As measured, Ca2MgSi2O7 (P-421m) has a volume of 12.93 Å³/atom (diffraction). We ran r2SCAN on åkermanite (dicalcium magnesium disilicate) and found that its cell volume per atom is 12.7 Å^3/atom.
We ran r2SCAN+rVV10 with independent particles and HSE06's gap, at 589 nm on Mg3HgSe4 [P-43m] (gap: HSE06, wavelength: 589, thickness: 500) and found that its index of refraction at λ = 589 nm (if hν is below the direct bandgap) is 2.51 and its birefringence at 589 nm (if below the direct band gap) is 0.000.
We ran r2SCAN on the (11-2) surface of Ca3MoO6 [P21/c] and found that its specific surface energy is 1.06 J/m2.
We ran r2SCAN's bands fitted to HSE06's (with spin-orbit coupling) on Na2ZnO2 [P21/c] and found that its electronic band gap used (HSE06 hybrid functional, spin-orbit effects included) is 3.09 eV.
When monoclinic FeSbSe [P21/c] is calculated with rev-vdW-DF2, the cell volume per atom is 18.1 Å^3/atom.
When Ruddlesden-Popper barium orthoplumbate [I4/mmm] (gap: HSE06, wavelength: 589, thickness: 500) is calculated with an independent-particle absorption spectrum (r2SCAN, shifted to HSE06's gap), the calculated blueshift of the optical absorption onset from the electronic band gap is 0.66 eV, the refractive index at 589 nm is 2.20 and the birefringence (λ = 589 nm) is 0.102.
We ran r2SCAN+rVV10 on the (001) surface of Cs2TeO4 [Pnma] and found that its valence band maximum below the vacuum level is 5.82 eV.
When monoclinic Ta2O3(TeO3)2 [P21/c] is calculated with r2SCAN+rVV10, the shear modulus is 35 GPa and the Young modulus is 86 GPa.
When tetragonal Cd4BeSe5 [I-4] is calculated with Boltzmann equation in r2SCAN+rVV10, the ratio of largest to smallest principal lattice thermal conductivity at 300 K from the phonon Boltzmann equation at the r²SCAN level is 1.24, the smallest eigenvalue of the κL tensor at 300 K (r2SCAN-BTE) is 3.33 W m-1 K-1, the average frequency-normalised phonon broadening at 300 K from r2SCAN including dispersion interactions is 1.4 % and the isotropic average of the lattice thermal conductivity tensor at 300 K (Boltzmann transport, r2SCAN meta-GGA) is 3.87 W m-1 K-1.
We ran r2SCAN+U+rVV10 with the gap of HSE06, with independent particles on tetragonal Ba2FeO3Br [P4/nmm] and found that its k (film, λ = 248 nm) is 0.64 and its refractive index n of the film at 248 nm is 2.34.
We ran r2SCAN+rVV10 on rhombohedral ZnAlAsSe [R3m] and found that its κL along the highest-κ direction at 300 K (r2SCAN, BTE) is 20.42 W m-1 K-1.
We ran r2SCAN on the (10-1) face of monoclinic Y2PdGa [P21/m] and found that its electron work function is 3.21 eV.
When cubic In3AlP4 [P-43m] is calculated with r2SCAN+rVV10, the shear modulus is 37 GPa and the Young modulus is 96 GPa.
When hexagonal Zr4CuAl [P-6m2] is calculated with r2SCAN, the bulk elastic modulus is 105 GPa.
We ran HSE06 on rhombohedral CdGa4As4Se [R3m] and found that its calculated band gap Eg is 1.11 eV.
When monoclinic Ge(SeO4)2 [C2/c] is calculated with DD-RSH-CAM with spin-orbit coupling, the calculated excess of the smallest direct bandgap over the fundamental bandgap at the DD-RSH-CAM level is 0.00 eV.